Calculated properties

Nb2CrMn3 in P4/mmm; r²SCAN; mean density of states in a window of roughly ±0.4 eV centred on EF 0.935 states/eV per atom; frequency of the highest optical mode at Γ in the computed cell 308.3 cm-1
Au8SeF6 in R-3; LDA; mean density of states in a window of roughly ±0.4 eV centred on EF 0.328 states/eV per atom
Y5ScN4 in C2/m; r2SCAN+rVV10; mean density of states in a window of roughly ±0.4 eV centred on EF 0.363 states/eV per atom; ΔH_mix relative to Sc3N2 (P-3m1) and Y3N2 (P-3m1) 42.10 meV/atom
In3Al5P6Sb2 in R3m; vdW-DF-cx; mean density of states in a window of roughly ±0.4 eV centred on EF 0.077 states/eV per atom
Y2Mn2FeCoGe4 in C222; LDA; mean density of states in a window of roughly ±0.4 eV centred on EF 0.795 states/eV per atom; spin polarisation near the Fermi level -16.26 %
TaPt2Se2S3Te in Cm; HSE06+D3(BJ); mean density of states in a window of roughly ±0.4 eV centred on EF 0.193 states/eV per atom; ΔH_mix relative to TaPt2Se5Te (Cm) and TaPt2S5Te (Cm) -32.59 meV/atom
BaMn2Ge2 in I4/mmm; optB88-vdW; mean density of states in a window of roughly ±0.4 eV centred on EF 0.651 states/eV per atom; spin polarisation near the Fermi level -41.00 %; maximum local spin moment 2.223 Bohr magnetons; vs observed: ordered moment = 3.6 μB (for Mn, roughly, at 2 K, by neutron diffraction)
HfZnIn2 in C2/m; GGA-PBEsol; mean density of states in a window of roughly ±0.4 eV centred on EF 0.324 states/eV per atom
Ca4Au4BiSb3 in P-43m; r2SCAN+SOC; mean density of states in a window of roughly ±0.4 eV centred on EF 0.086 states/eV per atom
La6BiPSe4 in C2/m; r²SCAN; mean density of states in a window of roughly ±0.4 eV centred on EF 0.487 states/eV per atom
Ni9Ga2Ge in P-3m1; LDA; mean density of states in a window of roughly ±0.4 eV centred on EF 1.079 states/eV per atom; maximum local spin moment 0.000 Bohr magnetons
γ′-Co3Al; OFR2; mean density of states in a window of roughly ±0.4 eV centred on EF 1.095 states/eV per atom; spin polarisation near the Fermi level -74.54 %; maximum local spin moment 1.375 Bohr magnetons